Simulation summary

evGW0@r²SCAN run on MgBeSi2As4 (I-4), neutral Mg-on-Be antisite, 64-atom cell finished: computed width of the largest electronic gap close to EF = 1.652 eV, computed E_gap (HOMO-LUMO) = 1.652 eV
r²SCAN-L run on Ga4Co3Fe (P4/mmm) (remark: doubtful: it includes the strain energy of another functional's geometry) finished: E_form = -0.19 eV/atom
DFT-PBEsol run on Fe2Ca2O4BrCl (Cm) finished: density of states within about 0.4 eV of the Fermi energy = 0.409 states/eV per atom, spin polarization ratio near the Fermi energy = -46.25 %, maximum local spin moment = 3.279 μ_B, mixing energy relative to CaFeO2Cl and CaFeO2Br in the C2/m structure = 3.781 meV/atom
vdW-DF-C09 run on Zn3Ti(0001) slab (P63/mmc), 6.4 Å thick layer finished: density of states within about 0.2 eV of the Fermi energy = 0.937 states/eV per atom
rVV10 run on CrPd2O6 (C2/m) (remark: without LO-TO splitting) finished: top zone-centre optical mode = 568 cm⁻¹
DFT-r2SCAN run on PtNb2(101) slab (I4/mcm), 8.0 Å thick layer finished: vacuum work function = 4.25 eV
r²SCAN-L run on NiRh2ScB (P4/mmm) finished: density of states within about 0.4 eV of the Fermi energy = 0.164 states/eV per atom
PBEsol+DMFT run on Bi2Ni2Sr3BaO12 (P-4m2) finished: largest persistent d-electron local moment in the paramagnet = 0.222 μ_B, largest instantaneous d-electron local moment = 1.256 μ_B, ratio of the quasiparticle effective mass to the band mass = 1.427
HISS run on Ge2N2O (Cm) finished: computed width of the largest electronic gap close to EF = 5.663 eV, computed E_gap (HOMO-LUMO) = 5.663 eV
DFT-r2SCAN run on Nb6Al2MgC3 (Cm) finished: transverse sound velocity vt of the polycrystalline aggregate = 4.183 km s⁻¹, θD from elastic constants = 560.2 K
DFT-r2SCAN run on Tl3Ca(111) slab (Pm-3m), 16.5 Å thick layer finished: E_surf = 0.43 J/m²
DFT-r2SCAN run on SnZr2MoS8 (C2/m), neutral S vacancy (next to 1 Sn and 2 Zr), 24-atom cell, from the pure elements finished: E_form = 1.97 eV
DFT-r2SCAN run on CuNi3Co3 (P63/m), point defect Pt(Ni), sublattice concentration 1/12 finished: lattice parameter along the a axis = 6.615 Å, c = 4.057 Å, mean distance between the dopant and its 12 nearest neighbours = 2.542 Å, relative variation of the volume per atom = 1.956 %
DFT-r2SCAN run on Y2Si2O7 (YDS) (P43212) finished: C33 = 318.8 GPa, C44 = 47.46 GPa, polycrystalline Poisson's ratio ν (Hill average) = 0.304, polycrystalline P-wave velocity = 7.685 km s⁻¹, transverse sound velocity vt of the polycrystalline aggregate = 4.078 km s⁻¹, θD from elastic constants = 589.8 K [observed: Y2Si2O7 (C2/m): Poisson's ratio 0.32]
DFT-PBEsol run on AlCo2Mn, slab cut parallel to the (110) plane, ≈10 Å thick, Al → Zn substitution at the outermost Al sites finished: average nearest-neighbour interatomic distance = 2.389 Å, out-of-plane distance between the outermost atoms = 8.191 Å, shortest interatomic distance between a substituted site and the remainder of the film = 2.444 Å
PBEsol+D3 run on Al3Ga3Sb2PAs3(010) slab (Cm), 18.4 Å thick layer (remark: doubtful: it includes the strain energy of another functional's geometry) finished: E_surf = 0.85 J/m²
DFT-HSE06 run on Pt3Ru4(110) slab (I4/mmm), 7.6 Å thick layer finished: vacuum work function = 5.26 eV
MACE-MPA-0 (machine-learned potential) run on HoCuAs2 (P4/nmm), (100) surface, 3.9 Å film finished: E_surf = 0.86 J/m²
DFT-r2SCAN run on Zn3Cd3S4Te2 (Cm), neutral point defect Zn(Cd) (site 3 of 3), 36-atom simulation cell finished: average outward breathing displacement of the defect's nearest neighbours = -0.163 Å, largest host-atom relaxation distance = 0.179 Å
DFT-PBEsol run on CuRh (P4/nmm) finished: density of states within about 0.4 eV of the Fermi energy = 0.995 states/eV per atom
HISS+SOC run on LuLiS2 (I41/amd) finished: computed electronic band gap = 3.37 eV
DFT-r2SCAN run on Ni2MoSi3 (R3m), point defect Re(Mo), sublattice concentration 1/4 finished: lattice parameter along the a axis = 3.736 Å, c = 20.21 Å, mean distance between the dopant and its 10 nearest neighbours = 2.610 Å, relative variation of the volume per atom = -0.350 %
DFT-PBEsol run on Sn6GeSi5 (Pm), neutral point defect Si(Sn) (site 5 of 6), 24-atom supercell, elemental reference states finished: E_form = 0.04 eV
DFT-HSE06 run on TlCsF2(001) slab (C2/m), 5.4 Å thick layer finished: computed lowest direct band-gap energy E_dir = 5.246 eV